Calculated properties

At the PET-OMAD-S (machine-learned potential) level, TaVNi6 in Cmmm (uniaxial strain ∥ [100]: +3%) (remark: without LO-TO splitting) shows a maximum zone-center phonon frequency (no LO-TO splitting) of 274 cm^-1.
According to PET-OMAD-S+D3(BJ) (machine-learned potential), Ti2HgCl4 in C2/m (at 2 GPa) (remark: without LO-TO splitting) has a maximum zone-center phonon frequency (no LO-TO splitting) of 398 cm^-1.
According to SevenNet-0 (machine-learned potential), K2NaAgF6 in Fm-3m (using the K2NaCuF6 cell parameters) (remark: without LO-TO splitting) has a maximum zone-center phonon frequency (no LO-TO splitting) of 541 cm^-1.
According to HSE06 hybrid DFT, Be2ZnHgS4 in P-42m (+0.5% biaxial strain in the (001) plane) (remark: without LO-TO splitting) has a maximum zone-center phonon frequency (no LO-TO splitting) of 542 cm^-1.
At the HSE06 hybrid DFT level, RaCd2Bi2 in P-3m1 (remark: without LO-TO splitting) shows a maximum zone-center phonon frequency (no LO-TO splitting) of 109 cm^-1.
At the DFT (PBEsol) level, NiSn4 in I4/mmm ((001)-plane biaxial strain: -2.4%) (remark: without LO-TO splitting) shows a maximum zone-center phonon frequency (no LO-TO splitting) of 190 cm^-1.
At the r2SCAN meta-GGA level, BaAlSiN3 in P21 (remark: without LO-TO splitting) shows a maximum zone-center phonon frequency (no LO-TO splitting) of 940 cm^-1.
At the DFT (PBEsol) level, Ta3In in Pm-3n (at 6 GPa) (remark: without LO-TO splitting) shows a maximum zone-center phonon frequency (no LO-TO splitting) of 221 cm^-1.
At the MACE-MPA-0 (machine-learned potential) level, LiFeF6 in P312 (using the LiRuF6 cell parameters) (remark: without LO-TO splitting) shows a maximum zone-center phonon frequency (no LO-TO splitting) of 488 cm^-1.
According to DFT (PBEsol), YRhZn in Cmcm (remark: without LO-TO splitting) has a maximum zone-center phonon frequency (no LO-TO splitting) of 216 cm^-1.
At the DFT-LDA level, Pb2SBr2 in R-3m (remark: without LO-TO splitting) shows a maximum zone-center phonon frequency (no LO-TO splitting) of 221 cm^-1.
According to r2SCAN meta-GGA, V6Mo in R-3 ((0001)-plane biaxial strain: -3%) (remark: without LO-TO splitting) has a maximum zone-center phonon frequency (no LO-TO splitting) of 274 cm^-1.
At the SG4 level, Ni3InSn2 in P6/mmm ((0001)-plane biaxial strain: +1.5%) (remark: without LO-TO splitting) shows a maximum zone-center phonon frequency (no LO-TO splitting) of 256 cm^-1.
According to MACE-MPA-0 (machine-learned potential), InGa4N3As2 in R3m (remark: without LO-TO splitting) has a maximum zone-center phonon frequency (no LO-TO splitting) of 495 cm^-1.
According to DFT (PBEsol), TlSbTeO6 in P312 (+1% biaxial strain in the (0001) plane) (remark: without LO-TO splitting) has a maximum zone-center phonon frequency (no LO-TO splitting) of 634 cm^-1.
At the PET-OMAD-S (machine-learned potential) level, α-rhombohedral B (at 10 GPa) (remark: without LO-TO splitting) shows a maximum zone-center phonon frequency (no LO-TO splitting) of 1203 cm^-1.
According to DFT (PBEsol), KZn2BO3Cl2 in R32 (+1.5% biaxial strain parallel to (0001), zero out-of-plane strain) (remark: without LO-TO splitting) has a maximum zone-center phonon frequency (no LO-TO splitting) of 1228 cm^-1.
At the r2SCAN meta-GGA level, KAuSe2 in P4/mbm (remark: without LO-TO splitting) shows a maximum zone-center phonon frequency (no LO-TO splitting) of 226 cm^-1. In the lab, it shows a highest zone-centre phonon of 231 cm⁻¹ (far-infrared absorption).
According to DFT (PBEsol), Ge11Si5 in P3m1 (remark: without LO-TO splitting) has a maximum zone-center phonon frequency (no LO-TO splitting) of 469 cm^-1.
According to PET-OMAD-S (machine-learned potential), MoRh6Ga in P4/mmm (remark: without LO-TO splitting) has a maximum zone-center phonon frequency (no LO-TO splitting) of 247 cm^-1.
At the HSE06 hybrid DFT level, Y2RuTe in R-3m (remark: without LO-TO splitting) shows a maximum zone-center phonon frequency (no LO-TO splitting) of 194 cm^-1.
According to DFT (PBEsol), Al7P2As3Bi2 in R3m (remark: without LO-TO splitting) has a maximum zone-center phonon frequency (no LO-TO splitting) of 425 cm^-1.
At the r2SCAN meta-GGA level, H4PbNCl3 in R3 (at 8 GPa) (remark: without LO-TO splitting) shows a maximum zone-center phonon frequency (no LO-TO splitting) of 3455 cm^-1.
At the r2SCAN meta-GGA level, RbLiZnTe2 in P3m1 (remark: without LO-TO splitting) shows a maximum zone-center phonon frequency (no LO-TO splitting) of 329 cm^-1.